crystal, space group, system, theory, remark, highest phonon wavenumber at q = 0 (without LO–TO splitting) [cm^-1], measured
ScAgCuMg, F-43m, -, r²SCAN, without LO-TO splitting, 257, -
ordered GaP0.25Sb0.75, Cm, ε_biax = -2.4% in the (001) plane, CHGNet 0.3.0 (machine-learned potential), without LO-TO splitting, 254, -
Ca2AgAuO4, C2/m, -, HSE, without LO-TO splitting, 568, -
ordered Ir2Ge0.5Si0.5, P4mm, -, GGA-PBEsol, without LO-TO splitting, 465, -
CdZn3S4, Pmm2, -, GGA-PBEsol, without LO-TO splitting, 332, -
Sr2ScRuO6, Fm-3m, lattice fixed to that of Ba2ScRuO6, MACE-MPA-0 (machine-learned potential), without LO-TO splitting, 716, -
CsAuO2, C2/m, -, SevenNet-l3i5+D3(BJ) (machine-learned potential), without LO-TO splitting, 534, -
BaPdHgIn, R3m, -, GGA-PBEsol, without LO-TO splitting, 143, -
CaZn4Se4Te, Imm2, [100]–[010] shear strain: +4.5%, r²SCAN, without LO-TO splitting, 278, -
MgSiO3 ilmenite, -, uniaxial [1-100] strain of -1.5%, r²SCAN, without LO-TO splitting, 807, "unstrained MgSiO3 (R-3): highest zone-centre phonon = 802 cm⁻¹ (powder, 293 K, Raman spectroscopy)"
RbCdCl3, P63/mmc, -, PET-OMat-S (machine-learned potential), without LO-TO splitting, 241, -
Al2W5, R-3m, -, PET-OMAD-S (machine-learned potential), without LO-TO splitting, 324, -
ordered Cd0.25Hg0.25Zn0.5S, P-42m, -, GGA-PBEsol, without LO-TO splitting, 303, -
HfTaSi2O7, C2, -, r²SCAN, without LO-TO splitting, 1178, -
BaMgTl2Cl6, R-3, lattice fixed to that of SrMgTl2Cl6, GGA-PBEsol, without LO-TO splitting, 296, -
BaO4Br2, Ccce, -, BLYP+D3(BJ), without LO-TO splitting, 690, -
CdHfZn4, P6/mmm, -, GGA-PBEsol, without LO-TO splitting, 225, -
Sc3Cu4Si2, P-62m, -, GGA-PBEsol, without LO-TO splitting, 371, -
CaRuNiGa2, I-4m2, -, HSEsol, without LO-TO splitting, 305, -
ordered In0.6Al0.4P, I-4m2, ε_biax = -1% in the (001) plane, r²SCAN, without LO-TO splitting, 438, -
FrBrCl, C2/m, at p = 3 GPa, GGA-PBEsol, without LO-TO splitting, 263, -
ordered GaP0.8As0.2, I-4, -, PET-OMat-S (machine-learned potential), without LO-TO splitting, 368, -
ordered Ga2Te1.5Se1.5, P1, at p = 8 GPa, GGA-PBEsol, without LO-TO splitting, 288, -
Au2Ag3In, P-6m2, -, GGA-PBEsol, without LO-TO splitting, 174, -